Simulation summary

EV93 run on orthorhombic gallium tantalate(010) surface (Pna2_1), 13.9 Å film finished: calculated band-gap energy = 3.55 eV; vs lab value: bulk GaTaO4 (P2/c): band gap = 4.61 eV (powder, diffuse reflectance)
r²SCAN+SOC run on cubic samarium mononitride (Fm-3m) finished: maximum site-projected spin moment = 4.966 μ_B, maximum absolute m_orb over all atomic sites = 0.824 μ_B; vs lab value: ordered moment = 0.035 μB (for Sm)
r2SCAN run on Co5Ge (Cmmm), neutral Co vacancy (site 1 of 3), 36-atom cell finished: average outward relaxation of the first-neighbor shell around the defect = -0.020 Å, largest host-atom relaxation distance = 0.083 Å
LDA run on tetragonal MnFe6Pt3Ni4 (P4mm) (remark: doubtful: it includes the strain energy of another functional's geometry) finished: ΔE_f = 0.04 eV/atom
r²SCAN+SOC run on rhombohedral Mo3Te4 (R-3), B_Te (3-fold site), 1 in 16 finished: substitution energy E_sub = 2.99 eV
HSE06 run on Y3NiGa3Si2 (P-62m), (10-10) surface, 5.9 Å film finished: calculated band-gap energy = 0.00 eV
HSE06 run on trigonal MgCd2ZnSe4 (P3m1), Bi_Se (next to 3 Mg and 1 Zn), 1 in 16 finished: calculated HOMO-LUMO energy gap ΔE_HL = 0.000 eV, maximum site-projected spin moment = 0.375 μ_B
OFR2 run on CaB2NbO6 (R-3), neutral B interstitial, 40-atom cell finished: electronic DOS in a window of about ±0.4 eV centered on the Fermi energy = 0.374 states/eV per atom
r²SCAN+rVV10 run on Mo5RuPtAl (Pmm2), Pd substituting for Pt, 1 in 4 finished: electronic DOS in a window of about ±0.4 eV centered on the Fermi energy = 0.580 states/eV per atom
vdW-DF2 run on Rh2Pt3 (I4/mmm) finished: calculated band-gap energy = 0.00 eV
r²SCAN+SOC run on orthorhombic Pd3Bi (Pmma), neutral Va_Pd (site 2 of 4), 32-atom cell, Bi-rich (remark: doubtful: it includes the strain energy of another functional's geometry) finished: defect formation enthalpy ΔH_f = 0.11 eV
HSE06 run on ZrSe (Cmcm) finished: calculated band-gap energy = 0.00 eV
r²SCAN+D3(BJ)-ATM run on triclinic InAl5P2As4 (P1), neutral Al_As (site 1 of 4), 24-atom cell, from the pure elements finished: defect formation enthalpy ΔH_f = 4.10 eV
HSE06 run on tetragonal FeAlGe(001) surface (P4/nmm), 16.4 Å film finished: calculated band-gap energy = 0.00 eV
rev-vdW-DF2 run on orthorhombic CaLaNiCu (Amm2) finished: calculated band-gap energy = 0.00 eV
r2SCAN run on CaZnAsCl, sheet finished: electron affinity = 3.73 eV